DFT (PBEsol) predicts that ordered AlP<sub>0.5</sub>As<sub>0.5</sub> (space group P-4m2) has an atomic volume of 22 Å^3/atom. DFT (PBEsol) gives Ti6CoPt (space group I4/mmm) (+2% biaxial strain in the (001) plane, other dimensions held) an E<sub>strain</sub> of 12.47 meV/atom and a mean in-plane stress (negative in compression) of 6.291 GPa. rSCAN predicts that Cs4CdBi2Cl12 (space group R-3m) has a computed minimum direct band gap of 3.336 eV. Experiment gives it an optical gap of 3.33 eV (powder, diffuse reflectance). r2SCAN meta-GGA gives Mn<sub>3</sub>FeHg<sub>2</sub>Al<sub>2</sub> (space group Fmmm) (remark: doubtful; without LO-TO splitting) a highest Γ-point phonon frequency of 289 cm^-1.